| Crystal | Space group | System | Functional | Remark | Result | observed |
|---|---|---|---|---|---|---|
| Pb2SnSiAs4 | #82 | cell parameters taken from Cd2SnSiAs4 | GGA-PBEsol | - | DOS within ~0.2 eV of E_F 0.335 states/eV per atom | - |
| Ni3Ga2Al | #164 | - | GGA-PBEsol | - | c-axis resistivity–mean free path product 7.471 10⁻¹⁶ Ω m² | - |
| LuTiSn | #129 | - | r²SCAN+SOC | - | DOS within ~0.2 eV of E_F 0.773 states/eV per atom | - |
| LaFeF6 | #225 | - | HSE | - | volume 19.4 Å³ per atom | - |
| ScTiAu4Al2 | P4/mmm | - | HSE | - | lowest zone-centre optic mode frequency (negative when imaginary) 11.66 cm⁻¹ | - |
| barium metavanadate | #12 | - | HSE | - | calculated E_g (direct) 4.505 eV | - |
| FePtCu2 | #99 | - | LDA | doubtful: it includes the strain energy of another functional's geometry | formation energy 0.02 eV atom⁻¹ | - |
| CdZn5S4Se2 | #156 | - | MS0 | doubtful: the cell isn't fully relaxed | hole effective mass (harmonic mean over directions) 0.408 m₀ | - |
| Sn3PO4F3 | #146 | - | SevenNet-l3i5 (machine-learned potential) | - | volume 18.8 Å³ per atom | volume = 17.34 Å³/atom (diffraction) |
| YAu2Zn3 | #191 | - | SOGGA | - | volume 17.3 Å³ per atom | - |
| Cu3AlS4 | #121 | +2.25% uniaxial deformation along [001] | GGA-PBEsol | without LO-TO splitting | top zone-centre optical mode 424 cm⁻¹ | - |
| SbAlSe3 | #160 | - | HSE06+D3 | - | volume 23.9 Å³ per atom | - |
| Ga2Al2B3As7 | #119 | - | rMGGAC | - | calculated E_g (direct) 1.350 eV | - |
| hexagonal gallium monophosphide | - | - | B3LYP | - | calculated E_gap 2.62 eV | GaP (P63mc): band gap = 2.19 eV (nanostructure, film, 10 K, photoluminescence excitation) |
| Pb4Cd2Se5Te | #164 | biaxially strained by -0.75% in the (0001) plane | PET-MAD-S 1.6 (machine-learned potential) | - | lowest zone-centre optic mode frequency (negative when imaginary) 25.26 cm⁻¹ | - |
| Y2Cu2Sn2Se5S | P1 | - | r²SCAN | - | formation energy -1.12 eV atom⁻¹ | - |
| NbMoCN | #160 | P = 10 GPa | TPSS | - | DOS within ~0.2 eV of E_F 0.429 states/eV per atom; mean carrier speed at the Fermi energy 4.868 10⁵ m/s | - |
| Nb2CuC MAX phase | - | - | GGA-PBEsol | - | C33 264.7 GPa; C44 29.24 GPa; Poisson's ratio (Voigt–Reuss–Hill average) 0.378; aggregate compressional wave velocity V_P 5.724 km/s; transverse sound velocity v_t of the polycrystalline aggregate 2.535 km/s; elastic-constant Debye temperature T_D 356.1 K | - |
| SeO2 | Ama2 | - | HSE | - | calculated E_gap 4.93 eV | - |
| Ag6TeO6 | R-3 | - | r²SCAN | - | lowest zone-centre optic mode frequency (negative when imaginary) 50.50 cm⁻¹ | - |
| KAg2SbSe4 | #121 | biaxially strained by -1% in the (100) plane | r²SCAN | - | energy relative to the unstrained structure -4.534 meV per atom; mean in-plane stress (negative in compression) 0.360 GPa | - |
| Ra3Sr2CaSe3Te3 | #8 | - | AM05 | - | hole effective mass (harmonic mean over directions) 0.426 m₀; mixing energy relative to RaSrSeTe and RaCaSeTe in the R3m structure 3.589 meV per atom | - |
| Sn2Te2SeS | Pm | - | GGA-PBEsol | - | formation energy -0.19 eV atom⁻¹ | - |
| GaAl3BAs5 | #160 | - | r²SCAN+D3(BJ)-ATM | - | hole effective mass (harmonic mean over directions) 0.188 m₀ | - |